TlSbP2S6 (P21): calculated and measured properties

Band gap: experiment: 2.34 eV (powder, diffuse reflectance) | calculated: LDA 2.12 eV; HSEsol 2.65 eV; G0W0 with spin-orbit coupling 2.96 eV; M05 3.76 eV; r2SCAN 2.35 eV; GLLB-SC 3.74 eV; HSE06 2.63 eV; r²SCAN+rVV10 2.14 eV; LMBJ 2.77 eV; PBEsol 1.73 eV